How well do first-principles methods describe devitrite (Na2Ca3Si6O16)?

### Formation energy
| source | value | notes |
|---|---|---|
| DFT-r2SCAN | -3.064 eV/atom | calculated |
| lab | -8363.8 kJ/mol, or -3.2106 eV/atom | formation enthalpy, 298 K |

### Volume
| source | value | notes |
|---|---|---|
| DFT-r2SCAN | 13.27 Å³/atom | calculated |
| lab | 12.95 Å³/atom | diffraction |